With DFT (PBEsol), we obtain for BaScBO3F2 (space group P-62c) a softest optical mode frequency at q = 0 (negative if unstable) of 73.80 cm⁻¹.
Calculations on tetragonal O3PbTi (space group P4mm, #99) (+1.6% [001] uniaxial strain) with GW (G0W0@PBE) yield a calculated E_gap of 3.40 eV.
Calculations on F3Fe2O (space group Cmcm, #63) (biaxially strained by +1% in the (001) plane) with SCAN (remark: not the ground state) yield a maximum local spin moment of 4.031 μB.
Calculations on Al2PAs (space group R3m) with DFT (PBEsol) (remark: doubtful: it includes the strain energy of another functional's geometry) yield an E_f of -0.49 eV per atom.
With r2SCAN meta-GGA, we obtain for Mn4NaO12V3 (space group Im-3, #204) a maximum local spin moment of 3.580 μB.
With DFT-LDA, we obtain for ordered MoTa0.5Nb0.5O4 (space group Cmm2, #35) (-4.5% (001) biaxial strain, out-of-plane dimension fixed) (remark: doubtful) a strain energy of 93.85 meV per atom.
Calculations on dhcp Al with DFT-LDA (remark: without LO-TO splitting) yield a highest optical phonon frequency at Γ of 317 cm⁻¹.
With DFT-LDA, we obtain for beta-CdH2O2 (biaxially strained by -1.6% in the (0001) plane) a strain energy of 2.478 meV per atom and an avg. in-plane stress (+ = tension) of -2.807 GPa.
Calculations on FeNaO2 (space group C2/m, #12) with PW91+U yield a net magnetic moment μ of 0.00 μB/atom. Measurements on FeNaO2 (R-3m) find a saturation moment per atom of 1.25 μB (in a saturating field, pulsed-field magnetization to 25 T).
Calculations on Ag3Sb (space group Pm-3m, #221) (at p = 20 GPa) with DFT (PBEsol) yield a lattice parameter a of 4.018 Å, a ρ of 11.40 g cm⁻³, a mean nearest-neighbour (NN) spacing of 2.841 Å, a minimum distance from Sb to its nearest neighbors of 2.841 Å, a maximum first-shell Sb–neighbour separation r_max of 2.841 Å and a volume change of -12.70 %. As measured, Ag3Sb (dyscrasite) at ambient pressure has a density of 9.74 g/cm³ (natural mineral).
With r2SCAN meta-GGA, we obtain for MnP-type NiSi (space group Pnma) (at 3 GPa) a D(E) averaged from about 0.2 eV below to about 0.2 eV above E_F of 0.253 states/eV per atom and a melting point of 1310 K. When NiSi (MnP type, Pnma) at ambient pressure is measured, the melting point is 992 °C.
Calculations on AlAsIn2P2 (space group P3m1, #156) with DFT (PBEsol) yield an effective mass of electrons of 0.07 m₀.
Calculations on ClIn2PPd3 (space group R3m, #160) with SevenNet-l3i5 (machine-learned potential) yield a compression modulus of 64 GPa.
With DFT (PBE), we obtain for AgCsF3 (space group I4/mcm, #140) (-3.6% (100) biaxial strain, out-of-plane dimension fixed) a D(E) averaged from about 0.2 eV below to about 0.2 eV above E_F of 0.206 states/eV per atom, a strain energy of 17.98 meV per atom and an avg. in-plane stress (+ = tension) of -4.419 GPa.
With DFT (PBEsol), we obtain for InAgO (space group Cmme) (remark: doubtful: it includes the strain energy of another functional's geometry) an E_f of -0.28 eV per atom.
With PBE+D3, we obtain for rhombohedral Sb (space group R-3m) (+1% biaxial strain in the (0001) plane) a softest optical mode frequency at q = 0 (negative if unstable) of 94.34 cm⁻¹.
Calculations on CN3Ti4 (space group Cmmm, #65) (biaxially strained by +1% in the (100) plane) with SevenNet-l3i5 (machine-learned potential) yield a cell volume per atom of 9.9 Å³ per atom.
With MACE-MPA-0+D3(BJ) (machine-learned potential), we obtain for O2Si (space group C2, #5) a cell volume per atom of 17.2 Å³ per atom. Measurements on O2Si (P3221) find a volume of 12.56 Å³/atom (diffraction).
Calculations on ordered CdSe0.25Te0.75 (space group P3m1, #156) (biaxially strained by -1% in the (0001) plane) with bond-order (force field) (remark: without LO-TO splitting) yield a highest optical phonon frequency at Γ of 211 cm⁻¹.
Calculations on CSiZr2 (space group Pmmn, #59) (at p = 3 GPa) with DFT (PBE) yield a D(E) averaged from about 0.2 eV below to about 0.2 eV above E_F of 0.271 states/eV per atom.
Calculations on rutile O2V (space group P42/mnm, #136) with DFT (PBE) yield a ρ of 4.603 g cm⁻³, a mean nearest-neighbour (NN) spacing of 1.925 Å, a lattice parameter a of 4.588 Å, a cell length c of 2.843 Å and an avg. NN distance at the V site (6 neighbors) of 1.932 Å. In experiments on O2V (P42/mnm), the density is 4.65 g/cm³ (tetragonal, theoretical density) and a = 4.55, c = 2.86 Å (R).
Calculations on Al3AsSb2 (space group P3m1, #156) (biaxially strained by -3% in the (10-10) plane) with WC (remark: doubtful: the gap is so narrow that the bands may be inverted) yield a directional harmonic mean hole mass ⟨1/m_h*⟩⁻¹ of 0.188 m₀.
Calculations on Ge5SiN8 (space group R-3m) (+3% biaxial strain in the (0001) plane) with PET-OMat-S+D3(BJ) (machine-learned potential) yield a cell volume per atom of 10.2 Å³ per atom.
Calculations on tetragonal BaTiO3 (space group P4mm) with DFT (PBE) yield a cell volume per atom of 13.4 Å³ per atom. Experimentally, it has a volume of 12.81 Å³/atom (298 K, diffraction).
With MACE-MPA-0+D3(BJ) (machine-learned potential), we obtain for ordered In0.5Ga0.5Se0.5Te0.5 (space group P-3m1, #164) (biaxially strained by +1% in the (0001) plane) a cell volume per atom of 30.0 Å³ per atom.
With HSE03, we obtain for AgCrHfS4 (space group P2/m) (+1.6% uniaxial strain along [100]) a net magnetic moment μ of 0.43 μB/atom.
Calculations on a nanosheet of ordered W0.5Mo0.5Te2 (biaxial in-plane strain ε = -0.8%) with RPBE yield an effective mass of electrons of 0.43 m₀.
Calculations on CdGa2O4 (space group Cc) with SevenNet-l3i5 (machine-learned potential) (remark: without LO-TO splitting) yield a highest optical phonon frequency at Γ of 712 cm⁻¹.
Calculations on CoCr4FeS8 (space group F-43m, #216) with DFT (PBEsol) (remark: not the ground state; doubtful) yield an E_f of -0.61 eV per atom.
With Stillinger-Weber (force field), we obtain for ordered Cd0.25Hg0.25Zn0.5S (space group P3m1, #156) (biaxially strained by +3% in the (0001) plane) a cell volume per atom of 22.9 Å³ per atom.
Calculations on Sb2SiZn (space group R3m, #160) with PET-OMat-S (machine-learned potential) (remark: without LO-TO splitting) yield a highest optical phonon frequency at Γ of 338 cm⁻¹.
Calculations on ordered In0.75Ga0.25P (space group Cm, #8) (biaxially strained by -1.5% in the (001) plane) with DFT (PBE) yield a maximum first-shell P–neighbour separation r_max of 2.590 Å and an out-of-plane strain normal to (001) of 1.181 %.